First-principles data

α-quartz silica by non-SCC DFTB (tight binding) => volume per atom 12 A^3/atom; vs experiment: volume 12.56 Å³/atom (diffraction)
ZrMn3Pd12 (space group P4/mmm) by SevenNet-0 (machine-learned potential) => shear modulus (VRH average) 39.68 GPa, Young's modulus E in the Hill approximation 107.4 GPa, second-order elastic constant C<sub>11</sub> 157.2 GPa, second-order elastic constant C<sub>12</sub> 109.0 GPa, second-order elastic constant C<sub>13</sub> 107.0 GPa, second-order elastic constant C<sub>33</sub> 143.2 GPa
SbOBr<sub>3</sub> (space group C2/m) by rev-vdW-DF2 => formation enthalpy -0.8 eV/atom
Bi<sub>2</sub>Sc<sub>6</sub>SbS<sub>3</sub> (space group C2/m) by PET-OMat-S (machine-learned potential) => volume per atom 22 A^3/atom
Sc<sub>5</sub>GeTe<sub>4</sub> (space group I4/m), +3% [100]/[001] shear strain by r2SCAN meta-GGA => calculated band gap E<sub>g</sub> 0.0 eV
TeCl (space group P-1) by r2SCAN+D3(BJ) => harmonic mean of the directional hole effective masses 1.778 m_e
Os<sub>2</sub>NpSi<sub>2</sub> (space group I4/mmm) by DFT (PBEsol) => volume per atom 16 A^3/atom
Cu4Ag2Al9 (space group C2/m), -0.75% uniaxial strain along [010] by N12 => near-Fermi-level density of states (DOS, window half-width ≈ 0.4 eV) 0.332 states/eV per atom, strain energy 0.467 meV/atom, uniaxial stress (tension positive) -1.126 GPa
NbTaIn<sub>2</sub>O<sub>8</sub> (space group P2), +2.4% biaxial strain parallel to (010), zero out-of-plane strain by DFT (PBEsol) => average in-plane stress (tensile positive) 9.095 GPa
hexagonal strontium nickelate (space group P6<sub>3</sub>/mmc), uniaxial strain ∥ [1-100]: +1.5% by r2SCAN meta-GGA => strain energy 1.357 meV/atom, uniaxial stress (tension positive) 2.421 GPa
wolframite-type NiMoO4 (space group P2/c), spins up-up-down by DFT-LDA => maximum local spin moment 1.189 μ_B, relative energy E<sub>rel</sub> (ferromagnetic start = 0) -56.73 meV per Ni atom; vs experiment: NiMoO4 (C2/m): ordered moment 1.45 μB (for Ni, 1.5 K, neutron powder diffraction)
HgMg<sub>2</sub>S<sub>2</sub>Te (space group Imm2) by DFT (PBEsol) => calculated minimum direct band gap 1.030 eV
MgZn4STe4 (space group I-4m2), +4.5% uniaxial strain along [110] by HSE06 hybrid DFT => volume per atom 28 A^3/atom
Fe2CoAlC (space group P4/mmm) by r2SCAN meta-GGA (remark: doubtful; without LO-TO splitting) => highest optical phonon frequency at Γ 675 cm-1
Bi<sub>4</sub>Ir<sub>4</sub>TeS<sub>3</sub> (space group R3) by revPBE0 => calculated band gap E<sub>g</sub> 1.8 eV
SnSc<sub>2</sub>CdO<sub>6</sub> (space group R3), uniaxial strain ∥ [0001]: -0.5% by r2SCAN meta-GGA => average transverse strain 0.127 %